DFT results

MoMnIrSi [F4̄3m, cubic], (110) surface, 6.3 Å thick film; DFT (PBEsol) (remark: doubtful); work function 4.67 eV
iron disilicide [P4/mmm, tetragonal], (001) surface, 5.1 Å thick film; DFT-LDA; work function 5.34 eV; vs observed: FeSi2 (Cmce): work function 4.7 eV (film, ultraviolet photoelectron spectroscopy)